| Compound | Space group | System | Theory | Remark | Result | experiment |
|---|---|---|---|---|---|---|
| TiPdGe | P6̄2m, no. 189 | -3% biaxial strain parallel to (0001) | DFT (PBEsol) | - | calculated band gap 0.00 eV | - |
| CrNiTe2 | P-3m1 | +1.5% uniaxial strain along [11-20] | DFT (PBEsol) | - | D(E) averaged from about 0.2 eV below to about 0.2 eV above EF 0.665 states/eV per atom; mean Fermi velocity ⟨vF⟩ 3.879 10⁵ m/s; degree of spin polarisation around EF 33.04 %; largest atomic spin magnetic moment 2.826 Bohr magnetons; energy relative to the unstrained structure 1.110 meV/atom; uniaxial normal stress (compression negative) 1.232 GPa | - |
| NbOI2 | - | sheet | AM05 | doubtful | ionization potential (IP) 4.94 eV | - |
| BaCaZr₂O₆ | P4/mmm, no. 123 | in the SrCaZr₂O₆ lattice | SCAN | doubtful | reciprocal of the direction-averaged inverse hole effective mass 1.281 m0 | - |
| GeBi₄Te₇ | P3̄m1, no. 164 | -3% biaxial strain parallel to (0001) | HSE03 | - | calculated band gap 0.72 eV | unstrained GeBi4Te7 (layered, alternating Bi2Te3 quintuple and GeBi2Te4 septuple layers, PbBi4Te7 type, P-3m1): band gap 0.17 eV (single crystal, 23 K, ARPES) |
| Pt2AgZn | P4/mmm | - | vdW-DF | doubtful: it includes the strain energy of another functional's geometry | formation energy per atom -0.23 eV atom⁻¹ | - |
| bcc Co | - | - | DFT (PBEsol) | doubtful: the cell is unstable against strain in DFT | C11 196.9 GPa; C12 243.5 GPa; C44 150.5 GPa | - |
| YInN₂ | R3̄m, no. 166 | in the ScInN₂ lattice | DFT (PBE) | - | reciprocal of the direction-averaged inverse hole effective mass 0.413 m0 | - |
| ScN | F-43m | on the lattice of InN | DFT (PBEsol) | without LO-TO splitting | highest-frequency Γ mode without LO–TO splitting 430 cm⁻¹ | ScN (Fm-3m): highest zone-centre phonon 340.7 cm⁻¹ (film, spectroscopic ellipsometry) |
| In₂BAl₂N₅ | R3m, no. 160 | - | DFT (PBE) | - | reciprocal of the direction-averaged inverse hole effective mass 0.509 m0 | - |
| W4SeTe7 | Pm | +4.5% biaxial strain in the (001) plane | r2SCAN+D3(BJ) | - | lattice parameter a 6.485 angstrom; b 3.629 angstrom; c-axis lattice parameter 13.40 angstrom; theoretical density 8.996 g cm⁻³; nearest-neighbor distance averaged over all atoms 2.729 angstrom; minimum distance from W to its nearest neighbors 2.659 angstrom | - |
| CsKHCl | P4mm, no. 99 | uniaxially strained by -1.2% along [001] | optB88-vdW | - | reciprocal of the direction-averaged inverse hole effective mass 1.287 m0; energy relative to the unstrained structure 0.430 meV/atom; uniaxial normal stress (compression negative) -0.360 GPa | - |
| CaSrTi2O6 | Pmm2 | -0.5% biaxial strain in the (001) plane | PET-OMat-S (machine-learned potential) | - | atomic volume 12.4 Å³ per atom | - |
| SrNi₂As₂ | I4/mmm, no. 139 | +2.4% biaxial strain parallel to (001) | DFT (PBE) | - | D(E) averaged from about 0.2 eV below to about 0.2 eV above EF 0.558 states/eV per atom; energy relative to the unstrained structure 5.512 meV/atom; ⟨σ∥⟩ (tension positive) 2.529 GPa | - |
| PtGe | Pm3̄m, no. 221 | - | DFT (PBE) | - | atomic volume 16.2 Å³ per atom | PtGe (Pnma): volume 16.14 Å³/atom (diffraction) |
| In₂O | Pn3̄m, no. 224 | - | optB88-vdW | - | atomic volume 23.9 Å³ per atom | - |
| MoW₃S₆Se₂ | Cm, no. 8 | uniaxially strained by +0.8% along [001] | GFN1-xTB (tight binding) | doubtful | electron band mass 0.93 m0 | - |
| NaLiBa₂P₂ | P6̄2m, no. 189 | - | HSE06@PBE | - | calculated band gap 1.59 eV | - |
| HfZr₃N₄ | P4/mmm, no. 123 | - | SevenNet-l3i5 (machine-learned potential) | - | atomic volume 12.1 Å³ per atom | - |
| Pb₄CdSe₃Te₂ | Cm, no. 8 | - | PET-OMAD-S (machine-learned potential) | - | atomic volume 29.0 Å³ per atom | - |
| Ga₃AlO₆ | R3, no. 146 | +3% biaxial strain parallel to (0001) | GFN1-xTB (tight binding) | - | energy relative to the unstrained structure 16.45 meV/atom; ⟨σ∥⟩ (tension positive) 8.174 GPa | - |
| CsNaI2 | P-3m1 | - | DFT (PBEsol) | - | calculated Eg (direct) 3.262 eV | - |
| 8H-SiC | - | -1.5% biaxial strain parallel to (0001) | DFT (PBE) | - | lattice parameter a 3.054 angstrom; c-axis lattice parameter 20.34 angstrom; theoretical density 3.243 g cm⁻³; nearest-neighbor distance averaged over all atoms 1.877 angstrom; minimum distance from C to its nearest neighbors 1.876 angstrom; distance from C to its farthest first-shell neighbor 1.902 angstrom | unstrained SiC (8H, P63mc): a = 3.079, c = 20.147 Å (300 K); unstrained SiC (hexagonal, P63mc): density 3.2 g/cm³ (300 K) |
| VSnTiSe₆ | P3m1, no. 156 | - | DFT (PBE) | - | calculated band gap 0.00 eV | - |
| Sn₂SSe | Pmn2₁, no. 31 | P = 1.5 GPa | HSE06 hybrid DFT | - | calculated band gap 1.02 eV | - |
| GeSi4C4Sn | P3m1 | - | SevenNet-0 (machine-learned potential) | - | lowest zone-centre optic mode frequency (negative when imaginary) 61.96 cm⁻¹ | - |
| Zn₅Se₂Te₃ | R3m, no. 160 | - | r2SCAN meta-GGA | - | electron band mass 0.13 m0 | - |
| ScTe | P63/mmc | +2% uniaxial strain along [0001] | AM05 | - | energy relative to the unstrained structure 1.521 meV/atom; uniaxial normal stress (compression negative) 1.035 GPa | - |
| tetragonal perovskite BaTiO₃ | - | uniaxially strained by -1.5% along [001] | DFT (PBE) | doubtful | reciprocal of the direction-averaged inverse hole effective mass 1.211 m0 | - |
| Hf₃Zr₂N₅ | R3̄m, no. 166 | -2.25% biaxial (0001) strain at constant perpendicular cell length | DFT (PBEsol) | - | calculated band gap 0.00 eV | - |
| AuCuSn₈ | C222, no. 21 | uniaxially strained by -1.6% along [010] | vdW-DF-cx | doubtful | D(E) averaged from about 0.2 eV below to about 0.2 eV above EF 0.462 states/eV per atom | - |
| SnSi₂O₆ | C2, no. 5 | +2.4% biaxial strain parallel to (100) | DFT (PBEsol) | - | energy relative to the unstrained structure 2.128 meV/atom; ⟨σ∥⟩ (tension positive) 1.239 GPa | - |